Simulation summary

According to GW (G₀W₀@r2SCAN), 2H-YCuO2 in P63/mmc has a computed smallest valence-to-conduction band gap at the same k-point of 3.734 eV and a median optical transition energy of 7.826 eV.
According to r2SCAN, rhombohedral Cd2Li2PSb in R3m (remark: doubtful: the gap is so narrow that the bands may be crossed or inverted) has a computed smallest valence-to-conduction band gap at the same k-point of 0.141 eV.
According to LAK, triclinic Pb4Sn4SeSTe6 in P-1 has a computed smallest valence-to-conduction band gap at the same k-point of 0.585 eV.
According to HSE06+D3(BJ), triclinic C4H4GaI3N2 in P-1 (+1.6% biaxial strain in the (001) plane, other dimensions held) has a computed smallest valence-to-conduction band gap at the same k-point of 3.379 eV.
According to optPBE-vdW, triclinic HgCu2SiS2TeSe in P1 (-4.5% biaxial strain in the (001) plane, other dimensions held) has a computed smallest valence-to-conduction band gap at the same k-point of 0.596 eV.
At the TASK level, trigonal Be5Cd3S4Se4 in P3m1 shows a computed smallest valence-to-conduction band gap at the same k-point of 2.009 eV.
According to HSE06, monoclinic UBa2P2O10 in C2/m (+2.25% biaxial strain in the (100) plane) has a computed smallest valence-to-conduction band gap at the same k-point of 4.336 eV, an elastic strain energy of 3.789 meV atom⁻¹ and an average of the two in-plane principal stresses (tension taken as positive) of 1.617 GPa.
Experiment gives Te (P3121) a band gap of 0.33 eV (298 K). According to r2SCAN+D3(BJ), monoclinic tellurium in C2/c has a computed smallest valence-to-conduction band gap at the same k-point of 0.690 eV.
At the r2SCAN+D3(BJ) level, monoclinic MoW3Se4Te4 in Cm (+2% uniaxial strain along [100], other dimensions held) shows a computed smallest valence-to-conduction band gap at the same k-point of 1.184 eV.
According to HSE06, orthorhombic Ga3InAs2Sb2 in Pmm2 has a computed smallest valence-to-conduction band gap at the same k-point of 0.347 eV.
According to GW (G₀W₀@r2SCAN), trigonal germanium carbide in P3m1 (at 4 GPa) has a computed smallest valence-to-conduction band gap at the same k-point of 4.232 eV.
According to HSE06, hexagonal NaKRbSb in P63mc has a computed smallest valence-to-conduction band gap at the same k-point of 0.883 eV and a median optical transition energy of 3.360 eV.
According to HISS, C10H8Cl2F2N2Pt in P-1 (at 1.5 GPa) has a computed smallest valence-to-conduction band gap at the same k-point of 4.262 eV.
According to HSE06+D3(BJ), triclinic C7H9NO2S in P1 (+1.5% biaxial strain in the (100) plane) has a computed smallest valence-to-conduction band gap at the same k-point of 5.152 eV.
At the r2SCAN+rVV10 level, monoclinic Ga3InTe2Se2 in Cm (remark: doubtful: the result may owe much to the strain of another method's geometry) shows a computed smallest valence-to-conduction band gap at the same k-point of 0.686 eV.
In the lab, Bi2S3 (Pnma) shows a smallest direct gap of 1.7 eV (electrodeposited film). According to rev-vdW-DF2, bismuthinite (Bi2S3) in Pnma has a computed smallest valence-to-conduction band gap at the same k-point of 1.277 eV.
At the M06-SX level, monoclinic C22H12S2 in P21 (at 6 GPa) shows a computed smallest valence-to-conduction band gap at the same k-point of 1.948 eV.
At the PBEsol level, orthorhombic SbInO3 in Pnma shows a computed smallest valence-to-conduction band gap at the same k-point of 1.839 eV.
At the HSE06 level, rhombohedral Mg3CdBe3S7 in R3m shows a computed smallest valence-to-conduction band gap at the same k-point of 3.348 eV.
According to GW (G₀W₀@PBEsol), orthorhombic GeSi6C7 in Imm2 has a computed smallest valence-to-conduction band gap at the same k-point of 2.047 eV.
At the HSE06 level, rhombohedral Hg2Mg3SeTe4 in R3m (+2% biaxial strain in the (0001) plane, other dimensions held) shows a computed smallest valence-to-conduction band gap at the same k-point of 1.096 eV, an elastic strain energy of 7.545 meV atom⁻¹ and an average of the two in-plane principal stresses (tension taken as positive) of 1.775 GPa.
At the HSE06 level, orthorhombic Fe4Si3Ge3 in C222 (+1.5% uniaxial strain along [001]) shows a computed smallest valence-to-conduction band gap at the same k-point of 0.785 eV.
At the HSE06 level, orthorhombic LiPAsN in I212121 shows a computed smallest valence-to-conduction band gap at the same k-point of 1.899 eV.
According to GW (G₀W₀@HSE06), tetragonal Bi2Ca5O2 in P4/mmm (+3.6% biaxial strain in the (001) plane, other dimensions held) has a computed smallest valence-to-conduction band gap at the same k-point of 2.268 eV and a median optical transition energy of 5.063 eV.
According to HSE06, orthorhombic lead zirconate in Pbam (+2% biaxial strain in the (001) plane) has a computed smallest valence-to-conduction band gap at the same k-point of 3.869 eV, a hole effective mass mh* harmonically averaged over directions of 0.643 m0, an elastic strain energy of 7.331 meV atom⁻¹ and an average of the two in-plane principal stresses (tension taken as positive) of 3.811 GPa.
At the DD-r2SCANH level, tetragonal NbRb3O4 in I-42m shows a computed smallest valence-to-conduction band gap at the same k-point of 6.799 eV.
At the HSE06 level, rhombohedral SrB2PtO6 in R-3 (-3.6% biaxial strain in the (0001) plane) shows a computed smallest valence-to-conduction band gap at the same k-point of 4.505 eV, a hole effective mass mh* harmonically averaged over directions of 2.277 m0 and an average of the two in-plane principal stresses (tension taken as positive) of -9.028 GPa.
According to HSE06, trigonal ZrCaSeO6 in P312 (+0.8% biaxial strain in the (11-20) plane) has a computed smallest valence-to-conduction band gap at the same k-point of 4.081 eV, an elastic strain energy of 1.062 meV atom⁻¹ and an average of the two in-plane principal stresses (tension taken as positive) of 1.329 GPa.
At the HSE06+D3(BJ) level, triclinic C6H11NO5 in P1 shows a computed smallest valence-to-conduction band gap at the same k-point of 6.765 eV.
According to rMGGAC, rhombohedral Pb3MgSe2Te2 in R3m has a computed smallest valence-to-conduction band gap at the same k-point of 1.298 eV.
Experimentally, InS (Pnnm) has a smallest direct gap of 2.44 eV (single crystal, 300 K, optical measurements). According to rev-vdW-DF2, hexagonal indium monosulfide in P63/mmc has a computed smallest valence-to-conduction band gap at the same k-point of 0.653 eV.
According to DD-PBE0, monoclinic C4H4I2HgN2 in C2/c (on the lattice of C4H4Br2HgN2) has a computed smallest valence-to-conduction band gap at the same k-point of 2.679 eV.